LDA predicts that Cu2InGaO4 in C2/m (remark: doubtful) has a directional harmonic mean hole mass ⟨1/m$_h$*⟩⁻¹ of 1.703 m0.
r2SCAN predicts that Na4SnO3 in Cc (-0.8% biaxial strain in the (100) plane) has a m$_e$* of 1.38 m0.
PBE gives AlHgGd in P6$_3$/mmc a volume per atom of 23.3 Å^3/atom.
GLLB-SC predicts that SnZnO$_3$ in Pnma has a m$_e$* of 0.23 m0.
PBEsol gives Te$_2$V$_2$O$_9$ in Fdd2 a volume per atom of 12.8 Å^3/atom. In experiments on Te2V2O9 (Fdd2), the volume is 13.21 Å³/atom (diffraction).
PBEsol predicts that BaSb2 in P6/mmm has a bulk modulus B of 38 GPa.
PBE gives TiVO4 in I-4m2 (+3.6% biaxial strain in the (001) plane) a volume per atom of 11.6 Å^3/atom.
PBEsol predicts that MnNaSb in P4/nmm (-1% uniaxial strain parallel to [110]) has a largest local magnetic moment (spin contribution) of 3.584 Bohr magnetons, an E$_{strained}$ − E$_{unstrained}$ of 0.392 meV atom⁻¹ and a uniaxial stress (+ tensile, − compressive) of -0.536 GPa. Experiment gives unstrained MnNaSb (PbFCl type, P4/nmm) an ordered moment of 4.08 μB (for Mn, extrapolated to 0 K).
PET-MAD-S 1.6 (machine-learned potential) gives HfZnCu$_2$Se$_4$ in I-42m an elastic tensor component C$_{44}$ of 21.17 GPa and a Poisson's ratio ν$_H$ in the Hill approximation of 0.395.
rSCAN predicts that W3MoSe6Te2 in Pmm2 (+5.4% shear strain between [010] and [001]) has a directional harmonic mean hole mass ⟨1/m$_h$*⟩⁻¹ of 0.899 m0.
PBEsol gives MoRe$_2$O$_9$ in Cmmm (remark: doubtful) an electronic DOS in a window of about ±0.4 eV centered on the Fermi energy of 0.300 states/eV per atom.
RPBE gives GaCsF$_4$ in I-4m2 a volume per atom of 24.8 Å^3/atom.
GFN1-xTB (tight binding) predicts that AlGa$_2$As$_3$ in Imm2 (ε$_{biax}$ = +2% in the (001) plane) (remark: without LO-TO splitting) has a highest-frequency Γ mode without LO–TO splitting of 310 1/cm.
LDA gives Pb$_2$CGe in P3m1 (remark: without LO-TO splitting) a highest-frequency Γ mode without LO–TO splitting of 480 1/cm.
HSE06@PBE gives Sb2O3 in Fd-3m a theoretical band-gap energy of 4.05 eV. Experiment gives Sb2O3 (Fd-3m) a band gap of 4.2 eV (senarmontite).
PBE gives Al$_8$FeLa$_2$ in P4/mmm an electronic DOS in a window of about ±0.4 eV centered on the Fermi energy of 0.465 states/eV per atom.
WC gives AgAu in Pm-3m (remark: doubtful: it includes the strain energy of another functional's geometry) an E − E(CuPt-type) of 42.39 meV atom⁻¹.
MACE-MPA-0 (machine-learned potential) gives GeSiAs$_2$O in Cc a volume per atom of 21.8 Å^3/atom.
PBE predicts that Cu$_2$SrO$_2$ in I4$_1$/amd (ε$_{biax}$ = +1% in the (001) plane) has an E$_{strained}$ − E$_{unstrained}$ of 0.312 meV atom⁻¹ and an average in-plane stress (σ$_{xx}$ + σ$_{yy}$)/2 (tensile > 0) of 0.788 GPa.
SevenNet-0 (machine-learned potential) predicts that PbSi$_5$ in P3m1 (remark: doubtful: it relaxed to a cell whose proportions differ from the given one's by over 8%) has a volume per atom of 23.6 Å^3/atom.
r2SCAN+rVV10 gives In$_3$SbSe$_3$Te$_3$ in Pm (constrained to the Bi$_3$SbSe$_3$Te$_3$ lattice) a wavenumber of the lowest-lying optical phonon at the Brillouin zone centre (negative if imaginary) of 11.28 1/cm.
r2SCAN gives Ti$_6$CN$_5$ in C2/m a lattice constant a of 5.213 angstrom, a b of 9.026 angstrom, a cell parameter along the c axis of 5.213 angstrom, a D$_{calc}$ of 5.304 g cm⁻³, a mean nearest-neighbour distance of 2.103 angstrom and a β (conventional cell) of 109.5 deg.
PET-OMat-S (machine-learned potential) predicts that Ruddlesden–Popper Ti$_2$Sr$_3$O$_7$ (-1.6% uniaxial strain parallel to [110]) has a volume per atom of 13.1 Å^3/atom. When unstrained Ti2Sr3O7 (I4/mmm) is measured, the volume is 12.92 Å³/atom (diffraction).
AM05 predicts that NiCoTiSi$_6$ in P3m1 (-1% uniaxial strain parallel to [1-100]) has an E$_{strained}$ − E$_{unstrained}$ of 0.546 meV atom⁻¹ and a uniaxial stress (+ tensile, − compressive) of -1.465 GPa.